In experiments on Mn3Pt (Cu3Au type, Pm-3m), the ordered moment is 3 μB (for Mn, 77 K, atomically ordered). Mn3Pt [P-4m2, #115] was studied in GGA-PBEsol, where its D(E) averaged from about 0.4 eV below to about 0.4 eV above EF equals 1.075 states/eV per atom and its maximum site-projected spin moment equals 2.593 Bohr magnetons. Within r2SCAN+rVV10, Cr2OSCl2 [Pmm2, #25] is found to have a net spin moment of 1.00 μB per atom. Within LDA, SnWO5 [Pmn21, #31] is found to have an atomic volume of 13.8 Å³ per atom. Within GGA-PBEsol, NbW3 [P4/mmm, #123] is found to have a calculated bandgap energy of 0.00 eV. Measurements on unstrained GaSe (P63/mmc) find a volume of 24.24 Å³/atom (diffraction). Within PBE+D3(BJ), gamma-GaSe [R3m] (+1.5% biaxial strain in the (0001) plane) is found to have an atomic volume of 24.9 Å³ per atom. CdHgZn2Se4 [P3m1, #156] (+1% biaxial strain in the (11-20) plane) was studied in GGA-PBE, where its out-of-plane strain normal to (11-20) equals -0.932 %. BaSnF4 [P4/nmm] (on the lattice of PbSnF4) was studied in HSE06@PBE, where its calculated Eg (direct) equals 4.273 eV. Within PW91, RbLuSe2 [R-3m, #166] (+6.75% shear strain between [11-20] and [1-100]) is found to have a strain-induced change in total energy of 11.43 meV/atom and a shear stress component of 1.815 GPa. Within rev-vdW-DF2, PbGePAs [R3m, #160] is found to have a D(E) averaged from about 0.2 eV below to about 0.2 eV above EF of 0.340 states/eV per atom and a mean magnitude of the group velocity on the Fermi surface of 8.783 10⁵ m/s. Within HSE, Be3MgO4 [I-42m] is found to have a calculated bandgap energy of 7.71 eV. K2AgSbCl6 [Fm-3m, #225] (at 2 GPa) was studied in HSE03, where its calculated bandgap energy equals 1.70 eV. FePtPdNi [R3m, #160] (+1% biaxial strain in the (10-10) plane) was studied in vdW-DF-cx, where its net spin moment equals 0.99 μB per atom. Within GGA-PBE, SnPb3TeSe3 [Cm, #8] is found to have a ⟨d⟩ from the Sn site to its 3 NNs of 2.941 angstrom. Experiment gives unstrained CuAlCl2Br2 (alloy, P-42c) an optical gap of 4.39 eV (diffuse reflectance onset). Within HSE, CuAlCl2Br2 [Cm, #8] (+2% uniaxial strain along [010]) is found to have a calculated bandgap energy of 3.12 eV. A two-dimensional (2D) nanosheet of BiSbTe3 was studied in GGA-PBEsol (remark: doubtful), where its calculated Eg (direct) equals 1.128 eV. Nb2Mo2SSe7 [P3m1, #156] (-1% biaxial strain in the (0001) plane) was studied in PBE+D3(BJ), where its out-of-plane strain normal to (0001) equals 0.392 %. Within WC, titanium orthosilicate [F-43m, #216] (at 4 GPa) (remark: doubtful) is found to have a hole effective mass (harmonic mean over directions) of 1.621 m_0. In the lab, FeSe2 (Pnnm) shows a = 4.8 Å (oP6, on the paper's own axes) and a density of 7.134 g/cm³ (ferroselite, 298 K, X-ray cell volume). Within GGA-PBE, marcasite-type FeSe2 [Pnnm] (remark: doubtful) is found to have a lattice parameter a of 4.801 angstrom, a lattice parameter b of 5.774 angstrom, a unit-cell edge length c of 3.598 angstrom, a density ρ of 7.118 g/cm^3 and a nearest-neighbor distance averaged over all atoms of 2.366 angstrom. Within GGA-PBE, Pb2ZrHfO6 [P4mm, #99] is found to have a formation energy per atom of -2.54 eV per atom. Within PBE+rVV10L, SnGe [R-3m, #166] (+1.5% uniaxial strain along [11-20]) is found to have a D(E) averaged from about 0.2 eV below to about 0.2 eV above EF of 0.064 states/eV per atom. Sr2HfZrO6 [I4/m] was studied in MACE-MPA-0+D3(BJ) (machine-learned potential), where its formation energy per atom equals -3.56 eV per atom. Within MACE-MPA-0 (machine-learned potential), InAlNSb [P-4m2] is found to have an atomic volume of 20.7 Å³ per atom. Within r²SCAN, PbBiO3 [Pm-3m, #221] (remark: doubtful: it includes the strain energy of another functional's geometry) is found to have a formation energy per atom of -1.04 eV per atom. AlVC2 [P3m1, #156] (+2% biaxial strain in the (0001) plane, other dimensions held) was studied in GGA-PBEsol (remark: doubtful), where its strain-induced change in total energy equals 12.87 meV/atom. WMoN2 [Pnnm, #58] was studied in GGA-PBE (remark: doubtful: the cells may differ in a second way, such as a distortion that only some of them made, so their differences needn't come from the stated change), where its atomic volume equals 10.1 Å³ per atom. In the lab, Ni21In2P6 (Fm-3m) shows a = 11.112 Å (C6Cr23 type). Within GGA-PBE, Ni21In2P6 [Fm-3m, #225] is found to have a lattice parameter a of 11.09 angstrom. Sr2CaMn4O8 [Cmmm, #65] was studied in PBE+U, where its maximum site-projected spin moment equals 4.250 Bohr magnetons. Within GGA-PBEsol, KAg2PS4 [I-42m, #121] (at 6 GPa) (remark: without LO-TO splitting) is found to have an ω_max(Γ) of 554 cm^-1. As measured, Mn3C (Pnma) has a formation enthalpy of -3.6 kcal/mol (298 K). Mn3C [Pnma] was studied in LDA (remark: doubtful: it includes the strain energy of another functional's geometry), where its formation energy per atom equals -0.22 eV per atom. Measurements on BiSbO4 (C2/c) find a volume of 12.86 Å³/atom (293 K, diffraction). bismuth antimonate [P21/c, #14] was studied in PBE+D4, where its atomic volume equals 15.3 Å³ per atom. aluminum monophosphide [R-3m, #166] (at 12 GPa) was studied in LDA, where its atomic volume equals 18.4 Å³ per atom. In the lab, Si3N4 (P63/m) shows a formation enthalpy of -828 kJ/mol (powder, 298.15 K, fluorine combustion calorimetry). Within GGA-PBE, β-trisilicon tetranitride [P63/m, #176] is found to have a formation energy per atom of -1.06 eV per atom.